| Crystal | Symmetry | System | Method | Remark | Result | lab value |
|---|---|---|---|---|---|---|
| K2NiF4-type La2CoO4 | - | +2% uniaxial strain along [100] | PET-OMat-S (machine-learned potential) | - | V/N 14 Å³/atom | unstrained La2CoO4 (Cmce): volume 13.50 Å³/atom (diffraction) |
| Ni4Pd | Immm, #71 | - | EAM (force field) | without LO-TO splitting | maximum zone-center phonon frequency (no LO-TO splitting) 285 cm-1 | - |
| CuZn3O4 | Cm, #8 | - | DFT (PBEsol) | - | mean distance d_avg of the 4 nearest atoms from the Cu site 1.967 Å | - |
| LiMgP | Pnma, #62 | - | PET-OMAD-S (machine-learned potential) | - | B0 51 GPa | - |
| WReS3Te | P21/m | - | DFT-LDA | doubtful: it includes the strain energy of another functional's geometry | ΔHf -0.5 eV/atom | - |
| NbVO5 | Cm, #8 | -3.6% biaxial strain in the (001) plane | DFT (PBEsol) | - | V/N 13 Å³/atom | - |
| AgGaAl | R-3m | - | DFT (PBEsol) | - | theoretical bandgap 0.0 eV | - |
| MnCoPd3Ni3 | P-4m2, #115 | +1% biaxial strain in the (001) plane | DFT (PBEsol) | - | strain component in the direction normal to (001) -1.153 % | - |
| InGaN2 | Ima2, #46 | - | DFT (PBE) | - | density 6.363 g/cc; avg. NN distance rNN 2.023 Å; lattice parameter a 6.795 Å; lattice constant b 6.811 Å; c 9.589 Å | - |
| InGa4YN6 | Cm, #8 | - | DFT (PBEsol) | doubtful | directionally averaged hole effective mass (harmonic mean) 0.463 m_0 | - |
| MnRuCo2Pb2 | P-3m1, #164 | +1.5% uniaxial strain along [1-100] | DFT (PBEsol) | - | net spin moment 0.9 μ_B/atom | - |
| LuPtBi | P4_2/mmc, #131 | - | LDA (VWN) | - | electronic DOS in a window of about ±0.2 eV centered on the Fermi energy 0.463 states/eV per atom | - |
| In2NP | P3m1, #156 | - | DFT (PBE) | - | V/N 21 Å³/atom | - |
| ZrSnO4 | Cmmm, #65 | -1% biaxial strain in the (010) plane | rigid-ion Morse (force field) | - | lowest zone-centre optic mode frequency (negative when imaginary) 145.7 cm-1 | - |
| Ca2MgMn2O7 | I4/mmm | - | DFT (r2SCAN) | - | maximum atom-resolved spin moment 2.710 μ_B | - |
| Li5NiF8 | C2/m, #12 | - | DFT (r2SCAN) | - | net spin moment 0.2 μ_B/atom | - |